Computed values

formula & symmetry & case & experimental value & method & remark & result \\
\hline
trigonal HfSn$_{2}$Se$_{6}$ & P$\bar{3}$m1, trigonal & same cell size and shape as HfPt$_{2}$Se$_{6}$ & - & rev-vdW-DF2 & - & density of electronic states g(E) within roughly 0.2 eV on either side of the Fermi level 0.088 states/eV per atom \\
monoclinic Zn$_{2}$YNbO$_{6}$ & Cc, monoclinic & - & - & r²SCAN & - & mean radius of the first coordination shell around the zinc site 2.079 Å \\
trigonal LiPOS & P3m1, trigonal & same cell size and shape as LiVOS & - & HSE06 & - & calculated direct band gap 2.120 eV \\
rhombohedral SnCSi$_{6}$ & R3m, rhombohedral & - & - & LDA & without LO-TO splitting & maximum zone-center phonon frequency (no LO-TO splitting) 579 cm⁻¹ \\
rhombohedral lanthanum aluminum oxide & - & - & band gap = 5.6 eV (single crystal, optical measurement) & PBE & - & calculated direct band gap 4.097 eV \\
stannic selenide & - & 2D form, +3% in-plane biaxial strain & - & PBE & without LO-TO splitting & maximum zone-center phonon frequency (no LO-TO splitting) 236 cm⁻¹ \\
rhombohedral ordered Cd$_{0.5}$Hg$_{0.5}$ZrS$_{3}$ & R32, rhombohedral & +1.6% equibiaxial strain in (0001), other strain components zero & - & PBEsol & - & electron effective mass m* 0.40 mₑ \\
trigonal SnGeSi & P3m1, trigonal & +2.4% strain applied along the [0001] axis & - & MS2 & - & density of electronic states g(E) within roughly 0.2 eV on either side of the Fermi level 0.015 states/eV per atom \\
monoclinic ordered W$_{0.375}$Mo$_{0.625}$N & Cm, monoclinic & +2% (001) biaxial strain & - & PBE & - & d$_{max}$ from W to its first coordination shell 2.253 Å; (001) out-of-plane strain -1.402 % \\
tetragonal W$_{2}$RuAl$_{5}$ & P4/mmm, tetragonal & - & - & AM05 & - & cell volume per atom 14.6 Å3/atom \\
Fe3Ni3O8 & Imm2 & +0.8% uniaxial strain along [001] & - & PBEsol & doubtful & cell volume per atom 9.4 Å3/atom \\
KAlRu2O6 & Imm2 & -1% biaxial strain in the (001) plane & - & PBEsol & - & calculated band gap 0.00 eV \\
rhombohedral BiSbSTe$_{2}$ & R3m, rhombohedral & -1% (0001) biaxial strain & - & PBE+D3(BJ) & doubtful & electron effective mass m* 0.28 mₑ \\
löllingite-type ruthenium diarsenide & - & - & band gap = 0.69 eV (powder, temperature-dependent resistivity) & HSE06@PBE & - & calculated band gap 0.94 eV \\
trigonal VNbSe$_{2}$S$_{2}$ & P3m1, trigonal & - & - & LDA & - & density of electronic states g(E) within roughly 0.2 eV on either side of the Fermi level 0.654 states/eV per atom; spin polarization near the Fermi level -1.82 %; maximum local spin moment 0.597 μB \\
tetragonal Pd$_{4}$Se & P$\bar{4}$2$_{1}$c, tetragonal & +0.5% strain applied along the [001] axis & - & PBE & - & density of electronic states g(E) within roughly 0.2 eV on either side of the Fermi level 0.492 states/eV per atom; strain energy 0.088 meV per atom; σ$_{uniaxial}$ (tensile > 0) 0.356 GPa \\
CsPbCl$_{2}$Br perovskite & P4/mmm, tetragonal & - & - & PET-OMAD-S+D3(BJ) (machine-learned potential) & - & lowest optical-branch frequency at the BZ center (negative for an imaginary mode) -36.22 cm⁻¹ \\
tetragonal Cs$_{2}$PbCdCl$_{6}$ & P4/mmm, tetragonal & -0.5% (001) biaxial strain & - & PBEsol & - & directional harmonic mean hole mass ⟨1/m$_{h}$*⟩⁻¹ 0.232 mₑ; strain energy 0.469 meV per atom; ⟨σ$_{∥}$⟩ (tension positive) -0.337 GPa \\
trigonal TiWC & P3m1, trigonal & at 10 gigapascals & - & PET-MAD-S 1.6 (machine-learned potential) & without LO-TO splitting & maximum zone-center phonon frequency (no LO-TO splitting) 699 cm⁻¹ \\
trigonal cesium scandium double molybdate & P$\bar{3}$m1, trigonal & +0.5% strain applied along the [1$\bar{1}$00] axis & - & r²SCAN & - & electron effective mass m* 1.16 mₑ \\
trigonal Y$_{3}$Sc$_{2}$GaN$_{6}$ & P3m1, trigonal & - & - & PW91 & - & calculated direct band gap 1.045 eV \\
trigonal ScMn$_{2}$Sb$_{2}$ & P$\bar{3}$m1, trigonal & - & - & PBEsol & - & heat of formation -0.14 eV atom⁻¹ \\
rhombohedral Ni$_{4}$FeRu$_{3}$ & R$\bar{3}$m, rhombohedral & at 5 gigapascals & - & LAK & - & magnetic moment per atom 1.03 Bohr magnetons per atom \\
Ca2BiNbO6 & Amm2 & - & - & SevenNet-0 (machine-learned potential) & - & lowest optical-branch frequency at the BZ center (negative for an imaginary mode) 49.76 cm⁻¹ \\
indium mononitride & - & - & C12 = 104 GPa (298 K); InN (P63mc): C11 = 225 GPa (film, grazing-incidence inelastic x-ray scattering), C13 = 108 GPa (film, grazing-incidence inelastic x-ray scattering), C33 = 265 GPa (film, grazing-incidence inelastic x-ray scattering) & PW91 & doubtful & Hill shear modulus 50.18 GPa; E$_{VRH}$ 131.4 GPa; C$_{11}$ 186.8 GPa; C$_{12}$ 86.72 GPa; C$_{13}$ 73.62 GPa; C$_{33}$ 193.2 GPa \\
tetragonal ordered Mg$_{0.5}$Hg$_{0.5}$Se & P$\bar{4}$m2, tetragonal & same cell size and shape as CdHgSe$_{2}$ & - & LDA & - & calculated direct band gap 0.232 eV \\
hexagonal AlCu & P$\bar{6}$m2, hexagonal & same cell size and shape as TiCu & - & BLYP & - & density of electronic states g(E) within roughly 0.2 eV on either side of the Fermi level 0.285 states/eV per atom; mean magnitude of the group velocity on the Fermi surface 10.18 10⁵ m/s \\
tetragonal TiCo & P4/nmm, tetragonal & - & - & PBEsol & - & cell volume per atom 13.0 Å3/atom \\
monoclinic ordered In$_{0.125}$Ga$_{0.875}$Se$_{0.5}$S$_{0.5}$ & Cm, monoclinic & - & - & PET-OMAD-S+D3(BJ) (machine-learned potential) & - & bulk modulus B$_{0}$ 39 GPa \\
monoclinic HfGeSi$_{2}$O$_{8}$ & Pm, monoclinic & - & - & r²SCAN+D3(BJ)-ATM & - & electron effective mass m* 0.66 mₑ \\
In3GaTe4 & I422 & - & - & PET-MAD-S 1.6 (machine-learned potential) & - & lowest optical-branch frequency at the BZ center (negative for an imaginary mode) -52.99 cm⁻¹ \\
trigonal TiMoN$_{2}$ & P$\bar{3}$m1, trigonal & - & - & TPSS & - & cell volume per atom 9.9 Å3/atom \\